DFT-PBEsol gives ScIn2AlO6 in C2/m a mean electron mass of 0.30 electron masses.
DFT-r2SCAN gives hexagonal Nd2Ni2GeSi in P-6m2 a volume of 19.8 Å³ per atom.
DFT-HSE06 gives tetragonal Ti4Ni4In2BiSb in I-4 a calculated band gap of 0.56 eV.
DD-RSH-CAM gives zinc-blende cadmium(II) telluride (+1% strain applied along the [111] axis) a calculated smallest direct gap of 1.518 eV. When unstrained CdTe (F-43m) is measured, the band gap is 1.5 eV (bulk).
DFT-PBEsol gives monoclinic GeSe2O6 in P2_1/c (+0.5% equibiaxial strain in (100)) a static permittivity of 8.4.
WC predicts that trigonal Sn6STe5 in P-3m1 has a calculated band gap of 0.00 eV.
DFT-HSE06 predicts that rhombohedral La4Mg3Ga in R-3m (+3% strain applied along the [1-100] axis) (remark: without LO-TO splitting) has a top optical phonon of 201 cm⁻¹.
DFT-PBEsol gives carobbiite (potassium fluoride) (+0.8% equibiaxial strain in (111)) a lowest optical phonon at the zone centre (negative if imaginary) of 177.9 cm⁻¹.
DFT-HSE06 gives tetragonal Cs2MoF5 in P4/mmm (+1.5% equibiaxial strain in (001)) (remark: not the ground state) a volume of 24.4 Å³ per atom.
WC predicts that tetragonal SrCuO2 in P4/mmm (using the SrAgO2 cell parameters) has a density of states within about 0.2 eV of the Fermi level of 0.388 states/eV per atom and a mean Fermi velocity of 3.719 10⁵ m/s.
DD-PBE0 predicts that orthorhombic CsCuSe in Cmcm has a calculated band gap of 3.45 eV.
DFT-HSE06 predicts that rhombohedral PtCoO2 in R-3m (+1.5% equibiaxial strain in (10-10)) has a calculated band gap of 0.00 eV. As measured, unstrained PtCoO2 (delafossite 3R, R-3m) has a band gap of 0 eV (metallic, no gap).
HSE03 predicts that tetragonal In2At3 in I4_1/amd has a calculated band gap of 0.00 eV.
DD-RSH-CAM+SOC predicts that Cs2NbOF5 in I4mm has a calculated band gap of 9.83 eV.
DFT-r2SCAN predicts that rhombohedral NiPtF6 in R-3 has a density of 6.422 g/cm³, a mean distance to the nearest neighbour of 1.954 Å, a lattice constant a of 4.915 Å, a lattice constant c of 13.64 Å and a mean distance from the Pt site to its 6 nearest neighbours of 1.951 Å. As measured, it has a density of 6.35 g/cm³ (LiSbF6 type, powder) and a = 4.94, c = 13.69 Å (LiSbF6 type, powder).
MACE-MPA-0+D3(BJ) (machine-learned potential) gives rhombohedral Mg2Al3GaO8 in R-3m an energy of formation of -3.00 eV per atom.
PET-MAD-S 1.6 (machine-learned potential) gives monoclinic YNbSe4 in C2/c (-2% equibiaxial strain in (010)) a lowest optical phonon at the zone centre (negative if imaginary) of 56.78 cm⁻¹.
SCAN gives In3P2Sb in Cm (remark: doubtful: it includes the strain energy of another functional's geometry) an energy of formation of -0.23 eV per atom.
PET-MAD-S 1.6 (machine-learned potential) gives monoclinic aluminium niobate (AlNbO4) in P2/c (remark: without LO-TO splitting) a top optical phonon of 833 cm⁻¹.
rVV10 gives rhombohedral TiZrPbSe6 in R3 an energy of formation of -0.78 eV per atom.
SevenNet-l3i5 (machine-learned potential) gives AgHg2ScSe4 in I-42m (on the lattice of AgHg2AlSe4) (remark: without LO-TO splitting) a top optical phonon of 238 cm⁻¹.
MACE-MPA-0 (machine-learned potential) gives tetragonal YTa2Ge2 in I4/mmm an elastic constant C44 of 71.14 GPa and a Poisson's ratio (Hill average) of 0.371.
DFT-r2SCAN gives monoclinic Ba2O5I in C2 a volume of 21.1 Å³ per atom.
DFT-PBEsol gives rhombohedral zinc silicon diarsenide (ZnSiAs2) in R3m (remark: without LO-TO splitting) a top optical phonon of 426 cm⁻¹.